First-principles data

MgCd5S2Te4 in P3m1; PET-OMat-S (machine-learned potential); mean atomic volume: 32.4 Å3/atom
orthorhombic Sn4S3Te in Amm2, -0.8% biaxial strain in the (100) plane; r2SCAN; mean atomic volume: 26.9 Å3/atom
Na2H4InO4F in P4/nmm; GAM; mean atomic volume: 13.1 Å3/atom
monoclinic Sc5Sn4 in C2/m; PET-MAD-S 1.6 (machine-learned potential); mean atomic volume: 22.8 Å3/atom
rhombohedral Al4BP5 in R3m; PBEsol; mean atomic volume: 18.7 Å3/atom
tetragonal YCrGa5 in P4/mmm, spins alternating (110) planes; PBEsol; mean atomic volume: 17.7 Å3/atom
triclinic C16H16N2S4 in P-1; r2SCAN+D3(BJ)-ATM; mean atomic volume: 10.7 Å3/atom
tetragonal Zr6OsNi in I4/mmm; PBEsol; mean atomic volume: 19.3 Å3/atom
rhombohedral Ge4S2SeTe in R3m, R3m order with 10% unlike pairs; PBEsol (remark: doubtful: it relaxed to a cell whose proportions differ from the given one's by over 8%); mean atomic volume: 21.5 Å3/atom
tetragonal BaVP2 in P4/nmm; PET-OMat-S (machine-learned potential); mean atomic volume: 24.1 Å3/atom
orthorhombic SnGe in Amm2, -1% uniaxial strain along [100]; r2SCAN; mean atomic volume: 23.1 Å3/atom
tetragonal Ag6GeSO8 in I41/amd; SevenNet-l3i5 (machine-learned potential); mean atomic volume: 14.6 Å3/atom [measured: volume 14.42 Å³/atom (diffraction)]
Pb4Ge7C5 in Pm, at 10 GPa; r2SCAN; mean atomic volume: 17.2 Å3/atom
tetragonal Hf2WPt in P4/mmm; LDA; mean atomic volume: 17.3 Å3/atom
C4H6N2Te2Ge in Pmmn; HSE06+D3; mean atomic volume: 17.6 Å3/atom
B2 IrAl in Pm-3m, -0.75% uniaxial strain along [001]; HSE06; mean atomic volume: 13.3 Å3/atom